Calculated properties

Within DFT-PBEsol, tetragonal NbTiCN (I-4m2) is found to have a volume of 10.2 Å³ per atom. Within DFT-PBEsol, orthorhombic NiFeB2 (Pmn21) is found to have a volume of 7.7 Å³ per atom. Within DFT-PBE, orthorhombic nickel germanide is found to have a volume of 13.7 Å³ per atom. When it is measured, the volume is 13.40 Å³/atom (diffraction). rhombohedral NbKS3 (R3m) was studied in PET-OMat-S+D3(BJ) (machine-learned potential), where its volume equals 23.4 Å³ per atom. rhombohedral Zn5CdO6 (R3) was studied in DFT-PBEsol, where its volume equals 12.5 Å³ per atom. monoclinic GaAlIn2O6 (Cm) was studied in SevenNet-0 (machine-learned potential), where its volume equals 12.3 Å³ per atom. Within SevenNet-0+D3(BJ) (machine-learned potential), half-Heusler lanthanum platinum bismuthide (F-43m) is found to have a volume of 27.2 Å³ per atom. Within PBEsol+D3, rhombohedral Bi2Te3 (bismuth telluride) (R-3m) is found to have a volume of 33.2 Å³ per atom. In the lab, it shows a volume of 33.95 Å³/atom (diffraction).